First-principles data

| Crystal | Symmetry | Case | Functional | Result | expt. |
|---|---|---|---|---|---|
| BCsNa2P2 | I4/mmm | gap: HSE06, wavelength: 589, thickness: 500 | r²SCAN with independent particles and HSE06's gap | electronic permittivity by independent particles 4.90 | - |
| lithium gallium silicide (Li7GaSi2) | Amm2 | - | r²SCAN | volume 15 Å³ per atom | - |
| tantalum carbide (Ta7C6) | R-3 | - | PBE | volume 12 Å³ per atom | - |
| La6NiZnSn intermetallic | Immm | - | r²SCAN | density 6.46 g/cm³; energy above competing phases 53 meV/atom; cohesive energy 4.01 eV/atom; states at Fermi level 1.17 per eV per atom | - |
| lithium silver bismuth selenide (LiAgBi2Se4) | P-3m1 | - | r²SCAN+rVV10 | density 7.20 g/cm³; energy above competing phases 28 meV/atom; cohesive energy 3.14 eV/atom | - |
| cadmium manganese sulfide (Cd3Mn2S5) | I-4m2 | - | r²SCAN | largest atomic moment 4.17 μB; magnetisation 0.00 T; lead of parallel spins over the best other order -130 meV per magnetic atom | - |
| Br5Cs2NbO | Cmcm | - | r²SCAN | volume 34 Å³ per atom | - |
| CN3V4 | P63/mmc | - | r²SCAN | volume 9 Å³ per atom | - |
| thorium phosphide (Th3P4) | I-43d | - | HSE06 | calculated least direct gap 0.79 eV | band gap 0.44 eV (experimental value quoted from Schoenes et al.) |
| nickel cobalt oxide (NiCoO3) | R-3 | - | r²SCAN+rVV10 | calculated band gap 0.0 eV | - |
| barium hafnium telluride (Ba2HfTe4) | C2/m | - | r²SCAN+rVV10 | density 6.08 g/cm³; cohesive energy 4.52 eV/atom; states at Fermi level 0.067 per eV per atom | - |
| AsB2TcZr4 | I4/mcm | - | r²SCAN | volume 16 Å³ per atom | - |